Formula; Symmetry; System; Theory; Remark; Result; measured
Al1 Hf2 Rh6 Sc3; Immm; (010)-plane biaxial strain: -3.6%; r2SCAN meta-GGA; -; "a 4.382 Å; length of lattice vector b 6.720 Å; c 13.12 Å; density 9.767 g/cm^3; average nearest-neighbor distance ⟨dNN⟩ 2.719 Å; minimum first-shell coordination distance d_min of Al 2.739 Å"; -
Ba4N2HI; R-3m; -; AM05; -; ΔHf -1.00 eV per atom; -
rhombohedral Bi₂Te₃; R3̄m; -1.5% strain applied along the [112̄0] axis; GFN1-xTB (tight binding); -; cell volume per atom 30.1 Å³/atom; unstrained Bi2Te3 (R-3m): volume 33.87 Å³/atom (diffraction)
Al2 Cs2 P2 S1; C2/m; (001)-plane biaxial strain: -2%; GGA-PBEsol; -; "E_strain 5.681 meV/atom; average in-plane stress (σxx + σyy)/2 (tensile > 0) -1.737 GPa"; -
Br3 Cl1 F4 K1 Rb3; Amm2; -; r2SCAN meta-GGA; -; "density 3.487 g/cm^3; average nearest-neighbor distance ⟨dNN⟩ 2.503 Å; a 5.617 Å; length of lattice vector b 5.643 Å; c 19.43 Å; average Cl nearest-neighbor distance 2.232 Å"; -
Sb1 Sc2 Te1; P4/mmm; -; r2SCAN meta-GGA; -; cell volume per atom 25.4 Å³/atom; -
Cs1 Li2 P1; R3̄m; -; r2SCAN meta-GGA; -; cell volume per atom 25.4 Å³/atom; -
CuNiGe3O8; Cm; -2.25% biaxial strain in the (100) plane; r²SCAN+rVV10; -; cell volume per atom 9.9 Å³/atom; -
Ga1 Rh7; Fm3̄m; +2.4% axial strain along [001] at fixed cross-section; HSE06 hybrid DFT; without LO-TO splitting; ω_max(Γ) 249 cm^-1; -
ordered Mg₀.₅Hg₀.₅O; R3̄m; +1% strain applied along the [11̄00] axis; HSE06 hybrid DFT; -; "a 3.239 Å; c 18.05 Å; density 7.855 g/cm^3; average nearest-neighbor distance ⟨dNN⟩ 2.017 Å; minimum first-shell coordination distance d_min of Mg 2.123 Å; longest Mg–neighbour distance in the first coordination sphere 2.138 Å"; -
Be1 Ge1 Na2 S3 Se1; P1; -; PET-MAD-S 1.6 (machine-learned potential); -; incompressibility 38 GPa; -
C1 N1 Nb1 V1; I4₁md; -; SevenNet-l3i5 (machine-learned potential); -; "elastic constant C44 71.53 GPa; Poisson's ratio (Voigt–Reuss–Hill average) 0.324; longitudinal sound velocity vl (polycrystalline) 7.873 km s⁻¹; polycrystalline shear wave velocity 4.015 km s⁻¹; θD^el 616.8 K"; -